DFT results

Calculations on Ca4PbO5 in I4 with vdW-DF3-opt2 yield a calculated min. direct gap of 2.692 eV.
Calculations on NaHCl₂ in Pnnm (uniaxial strain ε = +4.5% along [010]) with DD-PBE0 yield a calculated min. direct gap of 8.763 eV.
Calculations on tetragonal YOF in P4/nmm with PBEsol+U yield a calculated min. direct gap of 5.290 eV. In the lab, YOF (R-3m) shows a band gap of 7.2 eV (powder).
With GGA-PBEsol, we obtain for 87R-SiC in R3m (+2.4% biaxial strain in the (0001) plane) a calculated min. direct gap of 2.946 eV. In experiments on unstrained SiC (3C, F-43m), the smallest direct gap is 5.8 eV (X5v-X1c critical point transition, assigned with band calculation, reflectivity).
With HSE, we obtain for CaS2 in C2/c a calculated min. direct gap of 2.414 eV.
Calculations on AgH₄C₂N₃S₂ in P2₁/c with GW (G0W0@PBEsol) yield a calculated min. direct gap of 3.937 eV.
Calculations on C₉H₈ClNO₃ in P1̄ (at p = 1.5 GPa) with HSE06+D3 yield a calculated min. direct gap of 4.291 eV.
Calculations on Bi₂Se₃ in Pccn with vdW-DF-cx yield a calculated min. direct gap of 1.144 eV. Experimentally, Bi2Se3 (tetradymite, R-3m) has a band gap of 0.27 eV (298 K).
Calculations on beta-TeO₂ with HSE06+D3 yield a calculated min. direct gap of 3.453 eV. When TeO2 (Pbca) is measured, the optical gap is 3.7 eV (optical absorption).
With HSE06+D3(BJ), we obtain for α-As₂Te₃ (strained +1.5% in shear between [001] and [010]) a calculated min. direct gap of 0.850 eV. As measured, unstrained As2Te3 (C2/m) has a band gap of 1.0 eV (298 K).
With HSE, we obtain for Cd₂Pb₃O₈ in C2/m a calculated min. direct gap of 1.428 eV.
With HLE17, we obtain for C10H22MgN4O16P4 in P-1 (at 8 GPa) a calculated min. direct gap of 4.495 eV.